HSE06@PBE run on Pb3GeO4 (Cm), on the lattice of Sn3GeO4 finished: computed direct band gap = 2.479 eV
GGA-PBEsol run on CuBiNb2O6 (Pmm2) finished: computed electronic band gap = 0.2 eV
GGA-PBEsol run on wüstite (FeO) finished: N(E) within ~0.2 eV of EF = 0.652 states/eV per atom, mean Fermi velocity ⟨vF⟩ = 3.151 10⁵ m/s, spin polarisation of the electronic states near the Fermi level = -93.06 %, maximum local spin moment = 3.604 μ_B; vs measured: ordered moment = 4.03 μB (for Fe, for the composition Fe₀.₉₉O, at 8 K, by neutron diffraction, on a powder)
r2SCAN meta-GGA run on SnBi (Pm-3m) finished: mean Fermi velocity ⟨vF⟩ = 13.28 10⁵ m/s, energy relative to the Cmce phase = 77.83 meV atom⁻¹
PET-OMat-S (machine-learned potential) run on InGaAs2 (P3m1) finished: formation enthalpy = -0.3 eV/atom
GGA-PBEsol run on InGaAl2N4 (Cm), +2.4% uniaxial strain along [010] finished: cell length a = 11.81 Å, b lattice parameter = 3.303 Å, c lattice constant = 5.560 Å, theoretical density = 5.099 g/cc, mean nearest-neighbour (NN) spacing = 1.933 Å, shortest Ga–X distance (X in the first shell) = 1.926 Å
GGA-PBEsol run on Sr2GeReO6 (P-3m1) (remark: not the ground state; without LO-TO splitting) finished: maximum zone-center phonon frequency (no LO-TO splitting) = 647 cm-1
DFT-LDA run on beta-MnNi finished: average volume per atom = 11 Å^3/atom; vs measured: volume = 13.23 Å³/atom (diffraction)
DFT-LDA run on Pb4CI4 (I4/mmm) finished: N(E) within ~0.2 eV of EF = 0.283 states/eV per atom
MACE-MPA-0+D3(BJ) (machine-learned potential) run on Sr3ZnO4 (Pm-3m) finished: formation enthalpy = -2.5 eV/atom
rVV10 run on TaSnTe4 (P2/m) finished: average volume per atom = 32 Å^3/atom
GGA-PBEsol run on Ba2HgAl2O6 (R-3m) finished: computed electronic band gap = 0.9 eV